Calculated properties

With r²SCAN, we obtain for orthorhombic Ag1 Ga1 S1 Se1 [No. 24] an average electron effective mass of 0.14 m0.
With HSE06@PBE, we obtain for orthorhombic SrSnO₃ (strontium stannate) [No. 74] (under biaxial strain of -0.75% in the (001) plane) a calculated VBM–CBM gap of 3.2 eV. Experimentally, unstrained SrSnO3 (perovskite, Pnma) has an optical gap of 4.06 eV.
With r²SCAN, we obtain for monoclinic As4 Cr3 Mo1 [No. 10] a net magnetization of 1.2 μ_B/atom.
With LDA, we obtain for hexagonal Se1 Sn1 Te1 [No. 186] a density of states within about 0.2 eV of the Fermi energy of 0.561 states/eV per atom.
With PBE+D3(BJ), we obtain for 1T-hafnium diselenide a V/N of 24 Å3/atom.
Calculations on SrZrO2S [P4/mmm] with r2SCANh yield a calculated smallest valence-to-conduction band gap at the same k-point of 3.582 eV.
Calculations on orthorhombic Pb2 Si1 [No. 44] (at a pressure of 4 GPa) with LAK yield a density of states within about 0.2 eV of the Fermi energy of 0.117 states/eV per atom.
Calculations on cubic Mn3 N1 Sn1 [No. 221] with GGA-PBEsol yield a net magnetization of 0.5 μ_B/atom. As measured, Mn3 N1 Sn1 (perovskite, Pm-3m) has a saturation moment per atom of 0.396 μB (ferromagnetic, per Mn atom).
With PW91, we obtain for orthorhombic Ag1 Ta1 [No. 65] a density of states within about 0.2 eV of the Fermi energy of 0.688 states/eV per atom and an average v_F of 5.585 10⁵ m/s.
Calculations on hexagonal diamond tin [No. 194] with SevenNet-l3i5 (machine-learned potential) yield a V/N of 37 Å3/atom. In the lab, Sn (I41/amd) shows a volume of 27.06 Å³/atom (298 K, diffraction).
Calculations on tetragonal Al1 Zr1 [No. 123] ([001] axis strained uniaxially by +0.8%) with r²SCAN yield a density of states within about 0.2 eV of the Fermi energy of 0.676 states/eV per atom, an average v_F of 5.284 10⁵ m/s, an E(ε) − E(0) of 0.471 meV/atom and a σ_uniaxial (tensile > 0) of 0.758 GPa.
With GGA-PBE, we obtain for monoclinic Li1 Na2 S6 Sb3 [No. 10] a density of 3.984 g/cm^3, an average nearest-neighbor distance of 2.669 Å, a cell parameter a of 6.702 Å, a b-axis length of 3.948 Å, a c-axis lattice parameter of 9.630 Å and a cell angle beta (conventional cell) of 92.76 degrees.
Calculations on tetragonal Ag1 Au2 N1 [No. 123] (under biaxial strain of +0.5% in the (001) plane) with PET-OMat-S (machine-learned potential) yield an E(ε) − E(0) of 0.689 meV/atom and an average in-plane stress (σ_xx + σ_yy)/2 (tensile > 0) of 1.082 GPa.
Calculations on orthorhombic tridymite (SiO2) [C2221] with WC yield a calculated smallest valence-to-conduction band gap at the same k-point of 5.629 eV. As measured, SiO2 (P42/mnm) has an optical gap of 8.75 eV (single crystal, 290 K, optical absorption threshold).
Calculations on hexagonal cadmium telluride (optimized starting from the Cmc2_1 phase) with r²SCAN yield a total energy per atom referenced to the wurtzite (B4) structure of 0.00 meV/atom.
Calculations on rock-salt NaBr [Fm-3m] (at 3 GPa) with r²SCAN yield an average electron effective mass of 0.32 m0.